## tetragonal lithium aluminum chloride (LiAlCl4) (I-4, #82)
MS2 results
remark: doubtful: it includes the strain energy of another functional's geometry
ΔE_f: -1.79 eV/atom

## rhombohedral Sr-Os-Ga compound Sr2OsGa (R3m, #160)
HSE06 results
ΔE_f: -0.01 eV/atom

## trigonal MoReS3Te (P3m1, #156)
rVV10 results
ΔE_f: -0.49 eV/atom

## trigonal TaMoCN (P-3m1, #164)
PET-MAD-S 1.6 (machine-learned potential) results
ΔE_f: -0.48 eV/atom

## IrRhCdPb (F-43m)
RPA@r2SCAN results
ΔE_f: 0.06 eV/atom

## orthorhombic zirconium titanium sulfide ZrTiS4 (Imma, #74)
PBEsol results
ΔE_f: -1.46 eV/atom

## tetragonal Sc-Y-Pt compound ScYPt2 (P4/mmm, #123)
r2SCAN results
ΔE_f: -1.30 eV/atom

## Hg4Zn2S3Se3 (P3m1)
PBEsol results
ΔE_f: -0.34 eV/atom

## rhombohedral calcium tantalum nitride CaTaN2 (R-3m, #166)
BEEF-vdW results
ΔE_f: -1.19 eV/atom
lab value: formation enthalpy = -643.7 kJ/mol (powder, high-temperature oxide melt drop solution calorimetry)

## tetragonal V-Ta-Pt compound VTa5Pt2 (P-4m2, #115)
r2SCAN results
ΔE_f: -0.45 eV/atom

## tetragonal yttrium fluoroselenide (YSeF) (P4/nmm, #129)
LDA results
ΔE_f: -3.07 eV/atom

## rhombohedral Pd-Ni-Sn compound Pd2NiSn4 (R-3m, #166)
rMS-RPBEl results
remark: doubtful: it includes the strain energy of another functional's geometry
ΔE_f: -0.41 eV/atom

## orthorhombic tin mercury sulfide Sn3HgS4 (Cmmm, #65)
PBEsol results
ΔE_f: -0.37 eV/atom

## BaRh2Zn (R-3m)
PET-OMAD-S (machine-learned potential) results
ΔE_f: -0.23 eV/atom

## Be4TeS3 (Pm)
r2SCAN+D3(BJ) results
ΔE_f: -0.89 eV/atom

## cubic magnesium hafnium arsenide MgHf3As4 (Pm-3m, #221)
PBEsol results
ΔE_f: -0.87 eV/atom

## trigonal strontium palladium platinum oxide Sr2PdPtO6 (P312, #149)
r2SCAN results
ΔE_f: -1.67 eV/atom

## CdHg3Te4 (I-42m)
MS2 results
remark: doubtful: it includes the strain energy of another functional's geometry
ΔE_f: -0.22 eV/atom

## tetragonal NaRbSeO4 (I-4, #82)
LDA results
remark: doubtful: it includes the strain energy of another functional's geometry
ΔE_f: -1.53 eV/atom

## tetragonal Ti-Ag-Ga compound Ti3Ag2Ga (P4/mmm, #123)
PET-OMAD-S (machine-learned potential) results
ΔE_f: -0.15 eV/atom

## ZrMoGeS6 (P3m1)
LDA results
ΔE_f: -0.91 eV/atom

## cubic Nb-Cr-Ru compound Nb2CrRu (Fm-3m, #225)
r2SCAN+rVV10 results
remark: doubtful: it includes the strain energy of another functional's geometry
ΔE_f: -0.14 eV/atom

## monoclinic Li3H3ICl2Br3 (Cm, #8)
rSCAN results
remark: doubtful: it includes the strain energy of another functional's geometry
ΔE_f: -1.11 eV/atom

## BeZn2CdTe4 (Pm)
PBEsol+D3(BJ) results
remark: doubtful: it includes the strain energy of another functional's geometry
ΔE_f: -0.26 eV/atom